* Ca2Ge4As3P in Pm: r²SCAN+rVV10 E_form -0.49 eV atom⁻¹
* GaAl5P5As in Cm: PET-OMat-S (machine-learned potential) cell volume per atom 21.3 Å3/atom
* Lu2PdAl6 in P-3m1: GGA-PBEsol C33 124.0 GPa, C44 31.68 GPa, Poisson's ratio (Voigt–Reuss–Hill average) 0.314, polycrystalline longitudinal sound velocity 4.810 km s⁻¹, S-wave velocity of the polycrystalline material 2.507 km s⁻¹, ΘD (elastic) 318.4 K
* SrAlSnH in P3m1: PET-OMat-S+D3(BJ) (machine-learned potential) Voigt–Reuss–Hill shear modulus 32.74 GPa, Hill Young's modulus EH 78.65 GPa, C11 113.0 GPa, C12 29.45 GPa, C13 23.62 GPa, C33 48.95 GPa
* InGa3P4 in Pm, at 6 GPa: PET-OMat-S (machine-learned potential) (remark: without LO-TO splitting) highest phonon wavenumber at q = 0 (without LO–TO splitting) 402 cm-1
* Sn2SiS2Se4 in P3m1, at 3 GPa: HISS computed band gap 1.10 eV
* SnSiP2 in I-42d: GGA-PBEsol E_form 0.01 eV atom⁻¹
* ordered In0.5Ga0.5As0.5Sb0.5 in P2_1/m: HSE wavenumber of the lowest-lying optical phonon at the Brillouin zone centre (negative if imaginary) 19.34 cm-1
* Cu2InSnSb2 in R3m, in the unit cell of Au2InSnSb2: HSE near-Fermi-level density of states (DOS, window half-width ≈ 0.2 eV) 0.471 states/eV per atom
* MoAsP in C2/m: GGA-PBEsol E_form -0.41 eV atom⁻¹
* NbPt2 in I4/mmm: r²SCAN near-Fermi-level density of states (DOS, window half-width ≈ 0.2 eV) 0.432 states/eV per atom, ⟨vF⟩ 5.096 10⁵ m/s, Voigt–Reuss–Hill shear modulus 76.75 GPa, Hill Young's modulus EH 209.3 GPa, C11 305.1 GPa, C12 267.2 GPa
* ordered Ba0.25Ca0.75Se in P4/mmm, at 6 GPa: SG4 cell volume per atom 25.4 Å3/atom
* Ge4CuSSe4 in R3m: GGA-PBEsol wavenumber of the lowest-lying optical phonon at the Brillouin zone centre (negative if imaginary) 26.98 cm-1
* beta-tin in I4_1/amd, (100) plane strained biaxially by +1.6%: HSE wavenumber of the lowest-lying optical phonon at the Brillouin zone centre (negative if imaginary) 45.63 cm-1
* La3Zn2Sn2 in Immm: HSE cell volume per atom 28.8 Å3/atom
* ScNb2Mn3 in P4/mmm: GGA-PBEsol cell volume per atom 14.3 Å3/atom
* ordered CuGa0.5Al0.5O2 in P-6m2: PET-OMAD-S+D3(BJ) (machine-learned potential) C44 25.16 GPa, Poisson's ratio (Voigt–Reuss–Hill average) 0.341, polycrystalline longitudinal sound velocity 6.706 km s⁻¹, S-wave velocity of the polycrystalline material 3.294 km s⁻¹, ΘD (elastic) 508.0 K
* ordered Ba2Si0.5Ge0.5S2Se2 in Pm, uniaxially strained by +0.75% along [010]: r²SCAN (remark: without LO-TO splitting) highest phonon wavenumber at q = 0 (without LO–TO splitting) 517 cm-1
* V7Mo in I4/mmm: PET-OMat-S (machine-learned potential) cell volume per atom 13.7 Å3/atom
* Li5Ag in P-62m: HISS+SOC computed band gap 0.00 eV
* ordered Cd0.2Mg0.2Zn0.6S0.4Te0.6 in Cm: GGA-PBEsol cell volume per atom 26.1 Å3/atom
* ordered Cd0.25Zn0.75Se0.25Te0.75 in R3m: r²SCAN εs 10.4
* Y4ZnGe3 in P4/mmm: PET-OMat-S (machine-learned potential) wavenumber of the lowest-lying optical phonon at the Brillouin zone centre (negative if imaginary) 59.61 cm-1
* Li2AgBiBr6 in R3: HSE computed band gap 3.61 eV
* ruthenium diboride (RuB2) in Pmmn, (010) plane strained biaxially by +1%: optB86b-vdW cell volume per atom 9.1 Å3/atom; vs measured: unstrained RuB2 (Pmmn): volume = 8.97 Å³/atom (diffraction)
* TiTa2W3 in Cmm2: PBEsol+DMFT computed band gap 0.00 eV
* molybdenum mononitride (MoN) in P6_3/mmc, (11-20) plane strained biaxially by -1.2%: r²SCAN (remark: without LO-TO splitting) highest phonon wavenumber at q = 0 (without LO–TO splitting) 626 cm-1
* ZrSnGe2O8 in Imm2: r²SCAN computed band gap 2.36 eV
* SrCu4Ag in F-43m: revTPSS cell volume per atom 15.5 Å3/atom
* AgMg2AlTe4 in I-42m, at 1.5 GPa: HSE cell parameter a 6.365 angstrom, density ρ 4.614 g/cm³, nearest-neighbor distance averaged over all atoms 2.667 angstrom, Mg-site bond length averaged over the 4 nearest neighbours 2.758 angstrom
* CuAl2S3Br in Cm: PET-MAD-S 1.6 (machine-learned potential) cell volume per atom 21.4 Å3/atom
* MgZr6Al in P4/mmm: DFT-LDA E_form -0.17 eV atom⁻¹